Q: What does HSEsol give for cubic cesium titanium iodide?
A: The average volume per atom is 41.2 Å³/atom.

Q: What does r²SCAN give for LuOs2Ge in Fm-3m?
A: The average volume per atom is 15.9 Å³/atom.

Task: estimate the r2SCAN+U result for HgFe2NbO6 in P-1, no. 2.
Answer: average volume per atom 16.8 Å³/atom

Task: estimate the HSEsol result for Cs2MgHgF6 in P63/mmc, no. 194.
Answer: average volume per atom 17.0 Å³/atom

In experiments on CsVBr3 (P63/mmc), the volume is 31.36 Å³/atom (diffraction).
Q: What does r2SCAN+U+rVV10 give for CsVBr3 in P63/mmc?
A: The average volume per atom is 31.0 Å³/atom.

Q: What does rev-vdW-DF2 give for lead bromide iodide (PbIBr) in Pnma, no. 62?
A: The average volume per atom is 33.8 Å³/atom.

Task: estimate the r2SCAN+rVV10 result for K3Ti3I14 in P-1, no. 2.
Answer: average volume per atom 39.6 Å³/atom

Q: What does r2SCAN+rVV10 give for CsNaSnSe3 in Cmcm, no. 63?
A: The average volume per atom is 32.3 Å³/atom.

As measured, TlCo2Se2 (I4/mmm) has a volume of 19.73 Å³/atom (diffraction).
Q: What does r2SCAN+rVV10 give for ThCr2Si2-type TlCo2Se2 in I4/mmm?
A: The average volume per atom is 20.3 Å³/atom.

Task: estimate the r²SCAN result for Sc2AsSe in P4/mmm, no. 123.
Answer: average volume per atom 20.4 Å³/atom

Q: What does r²SCAN give for MnNiBeGa in F-43m, no. 216?
A: The average volume per atom is 11.6 Å³/atom.

Task: estimate the r²SCAN result for NZP-type SrZr4(PO4)6.
Answer: average volume per atom 14.8 Å³/atom

Q: What does PBE give for Mg2TaN3 in Imm2?
A: The average volume per atom is 10.6 Å³/atom.

Task: estimate the r2SCAN+rVV10 result for Pd2SiS4 in P4/nmm.
Answer: average volume per atom 22.2 Å³/atom

Q: What does r2SCAN+rVV10 give for PbMn2O3(CO3) in P1, no. 1?
A: The average volume per atom is 12.1 Å³/atom.

Task: estimate the r²SCAN result for cubic perovskite AgMgF3.
Answer: average volume per atom 12.0 Å³/atom